Computed values

Bi2Se3 (No. 12) was studied in r2SCAN+rVV10, where its density equals 7.05 g/cm³ and its cohesive energy equals 3.06 eV/atom. When Bi2Se3 (R-3m) is measured, the density is 7500 kg/m³, or 7.5 g/cm³ and the cohesive energy is 2.62 eV per atom (heats of formation).
BaS3 (No. 113) was studied in DFT-HSE06, where its theoretical least direct gap equals 2.48 eV. Experiment gives BaS3 (P-421m) an optical gap of 2.6 eV (give or take 0.1, at room temperature, from a Tauc plot of transmittance, on a polycrystalline film).
Within a learned potential, quasi-harmonic to first order, on a structure that the potential relaxed and DFT didn't, Hg3Tl4 (I-43d) is found to have a mean linear thermal expansion at 300 K by a learned potential of 39.1 10⁻⁶/K, a mean Grüneisen parameter at 300 K by a learned potential of 2.68, a thermal pressure coefficient at 300 K by a learned potential of 4.10 MPa/K, a thermal expansion along a at 300 K by a learned potential of 39.1 10⁻⁶/K, a thermal expansion along b at 300 K by a learned potential of 39.1 10⁻⁶/K and a thermal expansion along c at 300 K by a learned potential of 39.1 10⁻⁶/K.
Within r2SCAN+rVV10, CsBH4 (No. 129) is found to have a density of 2.94 g/cm³, an energy above competing phases of -133 meV/atom and a cohesive energy of 3.21 eV/atom. As measured, CsBH4 (Fm-3m) has a density of 2.4 g/cm³.
antiperovskite Fe3PtN was studied in DFT-r2SCAN, where its spin polarisation of the current equals -27 %, its lowest plasma frequency of any direction equals 4.00 eV, its highest plasma frequency of any direction equals 4.00 eV, its resistivity times mean free path equals 11.0 10⁻¹⁶ Ω m², its resistivity times mean free path, along the best axis equals 11.0 10⁻¹⁶ Ω m² and its resistivity times mean free path, along the worst axis equals 11.0 10⁻¹⁶ Ω m².
Within r2SCAN+rVV10, Na6CdTe4 (No. 111) is found to have a static permittivity of 8.4.
Sc4Ru7Ge6 (Im-3m) was studied in DFT-PBEsol, where its mean linear thermal expansion at 300 K in the full quasi-harmonic approximation by PBEsol equals 9.7 10⁻⁶/K and its share of the other modes' expansion at 300 K that stiffening modes cancel, by PBEsol equals 0.0 %.
TmCuO3 (No. 161) was studied in DFT-r2SCAN, where its volume equals 10.7 Å³ per atom.
LiCa2NiN2 (No. 47) was studied in DFT-r2SCAN, where its volume equals 15.1 Å³ per atom.
Within r2SCAN, for the best-conducting or the mean polarisation, CaMg4Pd (No. 51) is found to have an energy of the lowest plasmon for the best-conducting or the mean polarisation of 9.58 eV.
Within r2SCAN+rVV10, KLi4Sb4 (No. 71) is found to have a lowest plasma frequency of any direction of 3.07 eV, a highest plasma frequency of any direction of 7.94 eV, a root-mean-square Fermi velocity of 10.22 10⁵ m/s, a resistivity times mean free path of 19.9 10⁻¹⁶ Ω m², a resistivity times mean free path, along the best axis of 10.3 10⁻¹⁶ Ω m² and a resistivity times mean free path, along the worst axis of 40.2 10⁻¹⁶ Ω m².
Na3V5O14 (No. 157) was studied in DFT-r2SCAN, where its energy of formation equals -2.45 eV per atom.